Calculated properties

1. monoclinic ordered Na0.5Li0.5Si2N3 in No. 8: PET-OMat-S (machine-learned potential) formation enthalpy -1.13 eV per atom
2. α-alane (AlH3): PBEsol+D3(BJ) calculated bandgap 2.02 eV; vs experiment: optical gap = 3.72 eV (powder, UV-vis diffuse reflectance absorption edge)